DFT results

vdW-DF-C09 predicts that AlGaSe5 (I-4, no. 82) (remark: without LO-TO splitting) has a highest-frequency Γ mode without LO–TO splitting of 368 cm^-1.
EAM (force field) predicts that TiMg (P4/nmm, no. 129) (remark: without LO-TO splitting) has a highest-frequency Γ mode without LO–TO splitting of 291 cm^-1.
SCAN predicts that Mg4STe3 (Pmm2, no. 25) (remark: doubtful: it includes the strain energy of another functional's geometry) has an E_form of -1.1 eV/atom.
AM05 predicts that aluminum monotelluride (Fm-3m, no. 225) has an electronic DOS in a window of about ±0.2 eV centered on the Fermi energy of 0.437 states/eV per atom and an average Fermi velocity of 10.01 10⁵ m/s.
MEAM (force field) gives MnNi (Pmmn) a max. Γ phonon freq. (computed cell) of 274.1 cm^-1.
PBEsol predicts that Sr2TeH2 (I4/mmm, no. 139) has a V/N of 22 A^3/atom.
PBEsol predicts that pyrite-type silica has a V/N of 7 A^3/atom. In experiments on SiO2 (P3221), the volume is 12.57 Å³/atom (diffraction).
PBEsol predicts that Mg2ZrAu4Ge (P4/mmm) has a bulk modulus B of 105 GPa.
r2SCAN+D3(BJ)-ATM predicts that BiSc3S2Te4 (R3m, no. 160) has a mh* (harmonic average over directions) of 0.319 m0.
PBEsol predicts that InGaAl3N5 (R3m, no. 160) (+3% biaxial strain parallel to (0001), zero out-of-plane strain) has an energy relative to the unstrained structure of 26.64 meV atom⁻¹ and an average in-plane normal stress (+ tensile, − compressive) of 11.68 GPa.
HSE06 gives Sc2InAl2N5 (R-3m, no. 166) (at a pressure of 8 GPa) a calculated band gap of 1.9 eV.
HSE06+D3(BJ) predicts that ZrSn3S8 (R-3m, no. 166) has a calculated direct band gap of 1.216 eV, a mh* (harmonic average over directions) of 0.566 m0, a shear modulus (VRH average) of 24.79 GPa, a Hill-averaged Young's modulus of 62.09 GPa, a C11 of 133.8 GPa and a C12 of 36.31 GPa.
LDA predicts that InAl4N2As3 (R3m, no. 160) has a calculated band gap of 0.0 eV.
r2SCANh predicts that Ge2Si (P-3m1, no. 164) ((0001) biaxial strain, ε = +1.5%) has a calculated direct band gap of 0.936 eV.
vdW-DF3-opt2 gives Ba3SSe2 (P-3m1, no. 164) a CBM effective mass of 0.41 m0.
vdW-DF2 gives SrSnWO6 (P312) a CBM effective mass of 0.63 m0.
MACE-MPA-0 (machine-learned potential) predicts that CaCuPtSi2 (I-4m2, no. 119) has a min. optical phonon freq. at Γ (imag. as negative) of 77.78 cm^-1.
HSE06 predicts that Cu4ZrS4 (I-42m, no. 121) ((110) biaxial strain, ε = -1.6%) has a calculated band gap of 2.7 eV.
PBEsol gives In2Al2PSb3 (R3m, no. 160) ((0001) biaxial strain, ε = -2%) a min. optical phonon freq. at Γ (imag. as negative) of 26.28 cm^-1.
r2SCAN+SOC gives CsScCdF6 (P312) a V/N of 20 A^3/atom.
vdW-DF3-opt1 predicts that CsMg4PAs2 (P4/mmm) has a Debye temperature ΘD from the average sound velocity of 291.8 K.
WC gives BaPd2Si (R-3m, no. 166) (cell parameters taken from BaPd2Ga) an electronic DOS in a window of about ±0.2 eV centered on the Fermi energy of 0.606 states/eV per atom and an average Fermi velocity of 5.497 10⁵ m/s.
HSE06 predicts that Ti5Co (P4/mmm, no. 123) has a V/N of 16 A^3/atom.
AM05 predicts that LaCu2GeSi (I4mm, no. 107) has an E_form of -0.6 eV/atom.